α-TaO(PO4) was studied in GW (G₀W₀@r2SCAN), where its calculated bandgap energy equals 6.43 eV.
Within HSE06 hybrid DFT, CaFeOS (P6_3mc, No. 186) is found to have a calculated bandgap energy of 2.56 eV. When CaFeOS (P63mc) is measured, the band gap is 1.43 eV (polar hexagonal layered, CaZnOS type, powder, diffuse reflectance UV-visible spectroscopy).
NaLaSn2Se4 (P2/m, No. 10) was studied in HSE06 hybrid DFT, where its calculated bandgap energy equals 1.39 eV.
Within HSE06 hybrid DFT, Rb2Zn2F7 (Cmmm, No. 65) is found to have a calculated bandgap energy of 0.00 eV.
LiAcNbN3 (C2/c, No. 15) was studied in r2SCAN meta-GGA, where its calculated bandgap energy equals 1.29 eV.
Within r2SCAN meta-GGA, YMg9Zn2 (I41/amd) is found to have a calculated bandgap energy of 0.00 eV.
PdIrVS4 (Imma, No. 74) was studied in HSE06 hybrid DFT, where its calculated bandgap energy equals 0.00 eV.
Within HSE06 hybrid DFT, InRuSbO6 (P4_2nm, No. 102) is found to have a calculated bandgap energy of 2.34 eV.
Within r2SCAN+rVV10, RbInSe2 (C2/c, No. 15) is found to have a calculated bandgap energy of 2.13 eV.
Within HSE06 hybrid DFT, C3H2F3N (P212121) is found to have a calculated bandgap energy of 8.06 eV.
Within HSE06 hybrid DFT, SrSc2O4 (Fd-3m, No. 227) is found to have a calculated bandgap energy of 5.31 eV.
Ti3Pd4Sn2 (P-3m1, No. 164) was studied in r2SCAN meta-GGA, where its calculated bandgap energy equals 0.00 eV.
Ga2AlAsSe3 (Cm) was studied in HSE06 hybrid DFT, where its calculated bandgap energy equals 1.38 eV.
BaZr(AsO4)2 (C2/m, No. 12) was studied in HSE06 hybrid DFT, where its calculated bandgap energy equals 5.73 eV.
La2AgAuSi2 (P-6m2, No. 187) was studied in HSE06 hybrid DFT, where its calculated bandgap energy equals 0.00 eV.
Within HSE06 hybrid DFT, Rh2Ge (P6_3/mmc, No. 194) is found to have a calculated bandgap energy of 0.00 eV.
Within HSE06 hybrid DFT, PmSm4N5 (I4) (remark: 4f levels left out) is found to have a calculated bandgap energy of 0.66 eV.
Within r2SCAN meta-GGA, Y3Al (Immm) is found to have a calculated bandgap energy of 0.00 eV.
Ba4Y2Fe2O11 (Pmc21) was studied in HSE06 hybrid DFT, where its calculated bandgap energy equals 1.84 eV.
SrCoPaO5 (C2/c, No. 15) was studied in HSE06 hybrid DFT, where its calculated bandgap energy equals 3.08 eV.
Within HSE06 hybrid DFT, In2CrWO8 (Cmmm) is found to have a calculated bandgap energy of 2.38 eV.
Within HSE06 hybrid DFT, K4HI2Cl (P2/m, No. 10) is found to have a calculated bandgap energy of 4.81 eV.
ZnH2Cl2 (P4_2/mmc, No. 131) was studied in r2SCAN+rVV10, where its calculated bandgap energy equals 5.19 eV.
Tm6Co2Ga (Immm) was studied in r2SCAN meta-GGA (remark: 4f levels left out), where its calculated bandgap energy equals 0.00 eV.
Within r2SCAN+rVV10, Tl2MnPa2S6 (C2/m, No. 12) is found to have a calculated bandgap energy of 0.21 eV.
BaMgBiH (P3m1, No. 156) was studied in HSE06 hybrid DFT, where its calculated bandgap energy equals 2.00 eV.
Within r2SCAN+U, CoPdRh2O6 (Cmmm, No. 65) is found to have a calculated bandgap energy of 0.00 eV.
AcPuZrO6 (P-31c, No. 163) was studied in r2SCAN meta-GGA, where its calculated bandgap energy equals 1.41 eV.
Within HSE06 hybrid DFT, RbCeNbO5 (C2/c) is found to have a calculated bandgap energy of 3.94 eV.
Ra2GaGeN (P21/m) was studied in HSE06 hybrid DFT, where its calculated bandgap energy equals 0.47 eV.
Ba2AuN (R-3m, No. 166) was studied in r2SCAN+rVV10, where its calculated bandgap energy equals 0.67 eV.
Within HSE06 hybrid DFT, 6-MnP4 is found to have a calculated bandgap energy of 1.63 eV. Measurements on it find a band gap of 0.54 eV (triclinic 6-layer (6L), single crystal, 300 to 420 K, thermal gap, twice the resistivity activation energy, resistivity vs temperature).